compound  space group  case  functional  volume [Å³ per atom]  lab value
orthorhombic ordered SnS0.5Se0.5  Amm2, #38  at 1 GPa  LDA  23.6  -
tetragonal HfGeO4  P-4m2, #115  -  PBEsol  10.4  HfGeO4 (I41/a): volume = 10.34 Å³/atom (diffraction)